formula	space group	case	functional	remark	volume [Å³ per atom]	experiment
orthorhombic magnesium silicon nitride	-	+0.8% biaxial strain in the (001) plane	MS0	-	10.7	-
Ti3Ni3GeSi2	No. 189	-	DFT-PBEsol	-	13.1	-
W8Hg	No. 139	+3.6% uniaxial strain along [001]	DFT-r2SCAN	-	16.6	-
YLu2F3Br6	No. 12	-	optPBE-vdW	-	28.8	-
Al2PAs	No. 115	-1% biaxial strain in the (110) plane	PET-MAD-S 1.6+D3(BJ) (machine-learned potential)	-	21.2	-
Nb3Zn	No. 221	-	SG4	-	16.6	-
Li2ThSnSe4	No. 10	-2% biaxial strain in the (001) plane	PET-OMat-S+D3(BJ) (machine-learned potential)	-	23.1	-
NaPd2H	Fd-3m	-	DFT-PBEsol	-	15.6	-
HHgCl3	P-1	at 3 GPa	HSE06+D3	-	21.6	-
CdSn2Se2Te	No. 156	+3% biaxial strain in the (0001) plane	DFT-r2SCAN	-	28.2	-
BeCdSe2	No. 115	-	WC	-	22.0	-
In3GaAlP5	Cm	-	rev-vdW-DF2	-	24.0	-
thortveitite-type indium digermanate	-	+0.5% biaxial strain in the (001) plane	PET-OMAD-S (machine-learned potential)	-	13.1	unstrained In2Ge2O7 (C2/m): volume = 12.73 Å³/atom (300 K, diffraction)
YZrCu2Ga2	No. 187	-	DFT-HSE06	-	18.1	-
Mn3Cu	No. 221	-	PET-OMat-S (machine-learned potential)	-	12.0	-
Ti2MoGa	P4/mmm	-	PET-OMAD-S (machine-learned potential)	-	15.3	-
Hf2Sn2PtS10	P-3m1	-	r2SCAN+rVV10	-	21.9	-
MgGa2Se3Te	No. 1	+1.5% uniaxial strain along [010]	SCAN+rVV10	-	27.0	-
BaSrC4	No. 2	-	DFT-PBEsol	-	20.6	-
FeCoNi2	No. 123	-	EAM (force field)	-	11.1	-
Nb3Al5	No. 65	-	SevenNet-0 (machine-learned potential)	doubtful: it relaxed to a cell whose proportions differ from the given one's by over 8%	16.5	-
Rb4TeHI	No. 107	-	DFT-r2SCAN	-	41.2	-
Sc3Se2S2	No. 12	-	N12	-	20.1	-
InAl3P2As2	No. 115	-1% uniaxial strain along [110]	DFT-r2SCAN	-	22.8	-